According to rVV10, C10H4P2S2 (space group P21/c) has a V/N of 14.5 Å3/atom.
At the r²SCAN level, Ba3VN3 (space group Cmcm) shows a V/N of 21.7 Å3/atom.
According to SG4, V6Ni3Pt (space group Amm2) (at 8 GPa) has a V/N of 11.9 Å3/atom.
At the optB88-vdW level, Mg2RuCu (space group P4/mmm) shows a V/N of 15.5 Å3/atom.
According to GGA-PBEsol, LaY3Hf4O14 (space group R-3m) has a V/N of 13.0 Å3/atom.
According to rVV10, C6H5N3OTe (space group P21) (at 6 GPa) has a V/N of 9.2 Å3/atom.
In the lab, unstrained CV2 (Pbcn) shows a volume of 10.99 Å³/atom (diffraction). At the PET-OMAD-S (machine-learned potential) level, CV2 (space group P-3m1) (+2% biaxial strain in the (11-20) plane) shows a V/N of 10.9 Å3/atom.
At the GGA-PBEsol level, InCoS2 (space group R-3m) shows a V/N of 18.2 Å3/atom.